First-principles data

With SCAN+rVV10, we obtain for AsSbSeTe2 (R3m) a V/N of 28.2 A^3/atom.

With DFT (PBEsol), we obtain for Pd2ZrSb (P63/mmc) a B0 of 156 GPa.

Calculations on FeMn (P6mm) with DFT (r2SCAN) yield a D_calc of 6.800 g/cm3, a mean NN distance of 2.496 Å, a lattice constant a of 4.278 Å and a c-axis lattice parameter of 5.120 Å.

Calculations on C18H10Te2 (P21/c) with r2SCAN+D4 yield a hole conductivity effective mass (directional harmonic mean) of 2.746 mₑ.

Calculations on Cu2MnO2F (P-1) with PBE+U yield a V/N of 12.1 A^3/atom.

Calculations on Rb4Te3Se (Pm) with DFT (r2SCAN) yield an electron effective mass of 0.95 mₑ.

Calculations on C4H12Cl2PtS2 (P21/c) (at 1 GPa) with HSE06+D3 yield a lattice constant a of 8.158 Å, a b lattice parameter of 5.838 Å, a c-axis lattice parameter of 10.98 Å, a D_calc of 2.846 g/cm3, a mean NN distance of 1.326 Å and a shortest bond length from C to its first coordination sphere of 1.086 Å. In experiments on C4H12Cl2PtS2 (P21/c), a = 8.464 Å (single crystal, 295 K, single-crystal X-ray diffraction, on the paper's own axes).

Calculations on NbZnLaBaO6 (P1) (uniaxial [001] strain of -3%) with HSE06+BSE (remark: doubtful) yield a binding energy of the first direct exciton of 0.515 eV, a first bright exciton energy EX of 4.345 eV and a refractive index at 589 nm including excitonic effects of 2.272.

Calculations on cubic InP (F-43m) with DFT (r2SCAN) yield a hole conductivity effective mass (directional harmonic mean) of 0.166 mₑ. Experiment gives InP (F-43m) a hole mass of 0.4 m_e (averaged).

Calculations on C4HN5 (P21/c) (uniaxial [100] strain of +1%) with rVV10 yield a V/N of 12.3 A^3/atom. In experiments on unstrained C4HN5 (P21/c), the volume is 12.52 Å³/atom (110 K, diffraction).

With WC, we obtain for AlGa2 (I4/mmm) (on the lattice of InGa2) a density of states within about 0.2 eV of the Fermi energy of 0.423 states/eV per atom.

Calculations on AlNb2N (P63/mmc) (+2.4% (10-10) biaxial strain) with BEEF-vdW yield a calculated E_gap of 0.00 eV.

Calculations on Fe2SrBaO6 (P4/mmm) with HSE12s yield a calculated E_gap of 0.00 eV.

Calculations on CuAu2Sc3 (P-3m1) with OFR2 yield a density of states within about 0.4 eV of the Fermi energy of 0.741 states/eV per atom.

With Vashishta (force field), we obtain for beta-cristobalite SiO2 (I-42d) a V/N of 14.5 A^3/atom. Measurements on SiO2 (P3121) find a volume of 12.56 Å³/atom (diffraction).

With DFT (PBEsol), we obtain for PdMoNb6 (I4/mmm) (-1% (110) biaxial strain) a calculated E_gap of 0.00 eV.